Simulation summary

Calculations on NaTiTeSe in R3m, No. 160 (at 8 GPa) with GGA-PBE yield a volume of 21.0 Å³/atom.
With MACE-MPA-0 (machine-learned potential), we obtain for LiNbO3-type MgSiO$_{3}$ a volume of 8.7 Å³/atom. Experiment gives MgSiO3 (Pbca) a volume of 10.42 Å³/atom (diffraction).
Calculations on LiBaBi in P-62m with PBE+D3 yield a volume of 34.0 Å³/atom.
Calculations on Cr$_{2}$CN in P$\bar{6}$m2, No. 187 (biaxial ε$_{∥}$ = +2.4%, (10$\bar{1}$0) plane) with GGA-PBEsol yield a volume of 8.2 Å³/atom.
With GGA-PBEsol, we obtain for ordered Sn$_{0.125}$Ge$_{0.75}$Si$_{0.125}$ in Cm, No. 8 (biaxial ε$_{∥}$ = -1.5%, (001) plane) a volume of 23.4 Å³/atom.
Calculations on rutile TiO$_{2}$ in P4$_{2}$/mnm, No. 136 (-1.2% uniaxial deformation along [001]) with GFN1-xTB (tight binding) yield a volume of 9.2 Å³/atom. In experiments on unstrained TiO2 (P42/mnm), the volume is 10.38 Å³/atom (diffraction).
With PBE+D4, we obtain for Ag$_{4}$SrAsSb in R3m, No. 160 (-2.4% uniaxial deformation along [0001]) a volume of 21.5 Å³/atom.
Calculations on NiPdSi in Amm2, No. 38 with PET-OMat-S (machine-learned potential) yield a volume of 13.0 Å³/atom.